Calculated properties

formula & symmetry & method & remark & theoretical bandgap energy [eV] & lab value \\
\hline
Ca2CdBiP & Cmc21 & hybrid DFT (HSE06) & - & 0.92 & - \\
Ca8P5Br & I-4 & DFT (r2SCAN) & - & 2.03 & - \\
Pt(SeO3)2 & Pa-3 & hybrid DFT (HSE06) & - & 2.73 & - \\
Fr$_2$NbAtBr$_5$ & I4mm, no. 107 & r2SCAN+rVV10 & - & 0.14 & - \\
Ac2ZnCrO6 & P4/mmm & hybrid DFT (HSE06) & - & 1.76 & - \\
ScMgRh4In2 & P4/mmm & DFT (r2SCAN) & - & 0.00 & - \\
La$_3$Ta$_2$O$_2$N$_5$ & I4/mmm, no. 139 & hybrid DFT (HSE06) & - & 1.28 & - \\
AgRu(PO$_4$)$_2$ & C2/m, no. 12 & hybrid DFT (HSE06) & - & 0.35 & - \\
Zr$_3$AgZn$_2$ & P4/mmm, no. 123 & DFT (r2SCAN) & - & 0.00 & - \\
Sc7Ir2Te2 & Imm2 & DFT (r2SCAN) & - & 0.00 & - \\
RaSrBiI & R3m, no. 160 & hybrid DFT (HSE06) & - & 1.50 & - \\
Sr$_3$DyRhO$_6$ & R$\bar{3}$c, no. 167 & hybrid DFT (HSE06) & 4f levels left out & 4.06 & - \\
MnIrO4 & I41md & r2SCAN+U & - & 0.00 & - \\
SrMgN & Cmcm, no. 63 & r2SCAN+rVV10 & - & 0.00 & - \\
EuRh2Ge2 & I4/mmm & hybrid DFT (HSE06) & - & 0.00 & - \\
PbVO$_3$Cl & Pnma, no. 62 & hybrid DFT (HSE06) & - & 3.18 & band gap = 2.25 eV (powder, diffuse reflectance) \\
Li$_5$Co$_2$MnO$_8$ & P1, no. 1 & hybrid DFT (HSE06) & - & 2.77 & - \\
KCdAsCl$_6$ & P312, no. 149 & hybrid DFT (HSE06) & - & 4.40 & - \\
CoIr3Ga4 & I4/mmm & DFT (r2SCAN) & - & 0.00 & - \\
calcium sulfite (CaSO$_3$) & P2$_1$/c, no. 14 & hybrid DFT (HSE06) & - & 6.45 & - \\
tetrafluorobenzene (C$_6$H$_2$F$_4$) & P2$_1$/c, no. 14 & hybrid DFT (HSE06) & - & 4.94 & - \\
Hf2AuAl & Amm2 & DFT (r2SCAN) & - & 0.00 & - \\
Sc$_2$IBr$_2$ & C2/m, no. 12 & hybrid DFT (HSE06) & - & 0.96 & - \\
C30H38S12 & P-1 & hybrid DFT (HSE06) & - & 2.35 & - \\
K2NiF4-type Ca2SiO4 & I4/mmm & GW (G0W0 from r2SCAN) & - & 7.45 & - \\
copper(II) tetrachloroaluminate (CuAl$_2$Cl$_8$) & P2$_1$/c, no. 14 & hybrid DFT (HSE06) & - & 2.87 & - \\
FeSi$_4$As$_4$ & P1, no. 1 & hybrid DFT (HSE06) & - & 1.74 & - \\
Na$_3$Y$_3$PdO$_8$ & R$\bar{3}$m, no. 166 & hybrid DFT (HSE06) & - & 3.22 & - \\
ordered BaTe$_{0.2}$Se$_{0.8}$ & Immm, no. 71 & hybrid DFT (HSE06) & - & 2.56 & - \\
TlSr$_2$YCu$_2$O$_7$ & Pmm2, no. 25 & hybrid DFT (HSE06) & - & 2.18 & - \\
LaMg$_3$ & P6$_3$/mmc, no. 194 & DFT (r2SCAN) & - & 0.00 & LaMg3 (Fm-3m): band gap = 0 eV (a metal, no gap) \\
Ba$_2$AgRhO$_6$ & I4/m, no. 87 & hybrid DFT (HSE06) & - & 0.00 & - \\